formula & symmetry & system & method & room-temperature resistivity [micro-ohm cm] & measured \\
\hline
Ta3NbC4 & Cmmm & - & PBEsol & 18.0 & - \\
ZnPt & P$\bar{6}$m2, no. 187 & - & PBEsol & 5.7 & - \\
VGeSi & I4mm, no. 107 & on the lattice of WGeSi & PBEsol & 14.3 & - \\
TaNbC & P3m1, no. 156 & on the lattice of TaNbN & r²SCAN & 16.3 & - \\
δ-Al$_{3}$Ni$_{2}$ & P$\bar{3}$m1, no. 164 & - & PBEsol & 5.2 & - \\
fcc gold & - & at 8 GPa & r²SCAN & 2.1 & Au (Fm-3m) at ambient pressure: resistivity 2.35 μΩ cm (bulk) \\
fcc copper & - & +2.25% biaxial strain in the (001) plane, other dimensions held & r²SCAN & 2.0 & unstrained Cu (Fm-3m): resistivity 1.678 μΩ cm (polycrystal, 293 K, handbook value) \\
CsCl-type rhodium aluminide & - & - & r²SCAN & 4.2 & - \\